First-principles data

We ran AM05 on TiPtO4 [Imm2] (remark: doubtful: it includes the strain energy of another functional's geometry) and found that its energy per atom referenced to the P2/m atomic arrangement is 11.03 meV/atom.
When Co₂NiGeSi₂ [P4/mmm] is calculated with PBEsol, the a-axis length is 2.757 Å, the c-axis length is 8.798 Å, the density is 7.580 g/cm^3 and the mean nearest-neighbor separation is 2.393 Å.
When InAlB₂P₄ [P3m1] is calculated with PBEsol, the DOS within ~0.2 eV of EF is 0.145 states/eV per atom.
When Nb₄CuTe₈ [F4̄3m] (on the lattice of V4CuTe8) is calculated with PET-OMat-S (machine-learned potential), the bulk modulus B0 is 75 GPa.
When Sr2CaAl7 [P-4m2] is calculated with PBEsol, the bulk modulus B0 is 48 GPa.
In the lab, KSbF4 (Pmmn) shows a volume of 17.86 Å³/atom (diffraction). We ran SevenNet-0 (machine-learned potential) on KSbF₄ [C2] and found that its volume is 19 Å3/atom.
When In2AsSb [Pmn21] is calculated with r2SCAN, the volume is 32 Å3/atom.
When CaAgTeCl [R3̄m] is calculated with PET-MAD-S 1.6+D3(BJ) (machine-learned potential) (remark: without LO-TO splitting), the top zone-centre optical mode is 224 cm⁻¹.
When Mo₂FeB₂ [P4/mbm] (+2.4% biaxial strain in the (110) plane, other dimensions held) is calculated with WC, the DOS within ~0.2 eV of EF is 0.566 states/eV per atom, the spin polarization P close to the Fermi level is -26.56 % and the maximum local spin moment is 1.806 Bohr magnetons.
We ran B1WC on Cd₃S₂Te [Cm] (P1 order) and found that its calculated VBM–CBM gap is 1.3 eV.
We ran r2SCAN on Ga₄B₃As₇ [R3m] (-2% biaxial strain in the (0001) plane) and found that its energy relative to the unstrained structure is 9.959 meV/atom and its half-trace of the in-plane stress tensor (compression negative) is -4.373 GPa.
When Sc₂STe₂ [R3̄m] is calculated with r2SCAN+rVV10, the density is 4.787 g/cm^3, the mean nearest-neighbor separation is 2.786 Å, the a-axis length is 3.927 Å, the c-axis length is 29.39 Å and the ⟨d⟩ from the Sc site to its 6 NNs is 2.791 Å.